First-principles data

formula, symmetry, case, measured, functional, remark, result
La3Tl, "Pm-3m, No. 221", -, a = 5.13 Å (diffraction), GGA-PBEsol, -, crystal density 8.404 g/cm3; average nearest-neighbour interatomic distance 3.514 Å; cell length a 4.969 Å; mean bond length between the La site and its 12 nearest neighbours 3.514 Å
C13H9BrN2O2S, P21/c, -, -, r²SCAN+D3(BJ)-ATM, doubtful, direction-averaged hole mass m_h (harmonic mean) 6.099 m0
KOTl, "C2/m, No. 12", -, -, DD-PBE0, -, calculated E_g^dir 2.944 eV
In5GaAlN7, R3m, -1.5% uniaxial strain along [0001], -, r²SCAN, -, cell length a 3.201 Å; unit-cell edge length c 54.27 Å; crystal density 7.954 g/cm3; average nearest-neighbour interatomic distance 2.233 Å; distance from indium to the closest atom in its first coordination shell 2.288 Å; longest center-to-vertex distance in the In coordination polyhedron 2.316 Å
CaMgHg2Zn3S7, Cm, at 2 GPa, -, HSE, -, cell length a 29.05 Å; unit cell dimension b 3.984 Å; unit-cell edge length c 5.574 Å; crystal density 4.645 g/cm3; average nearest-neighbour interatomic distance 2.388 Å; distance from sulfur to the closest atom in its first coordination shell 2.310 Å
Al2Cu3Zn, "P4/mmm, No. 123", -, -, PET-MAD-S 1.6 (machine-learned potential), -, softest optical mode frequency at q = 0 (negative if unstable) 117.4 cm-1
Hf2PdSi2, "P4/mbm, No. 127", -, -, SevenNet-l3i5 (machine-learned potential), without LO-TO splitting, highest-frequency Γ mode without LO–TO splitting 457 cm-1
CH2ClI, "Pna2_1, No. 33", under an applied pressure of 2 GPa, -, HSE06+D3(BJ), -, calculated E_g^dir 4.206 eV; direction-averaged hole mass m_h (harmonic mean) 1.662 m0
Fe2O3Pr2Se2, "I4/mmm, No. 139", (001) in-plane biaxial strain of -1.5%, -, r²SCAN, -, volume per atom 16.6 Å3/atom
rhombohedral BiFeO3, "R3c, No. 161", (11-20) in-plane biaxial strain of -2%, -, HSE, -, electron effective mass m* 1.69 m0
C12H12O4, "C2/m, No. 12", under an applied pressure of 4.5 GPa, -, PET-OMat-S+D3(BJ) (machine-learned potential), without LO-TO splitting, highest-frequency Γ mode without LO–TO splitting 3194 cm-1
MnS, "P6_3/mmc, No. 194", -, -, PBEsol+SOC, not the ground state, net magnetization 1.00 μ_B/atom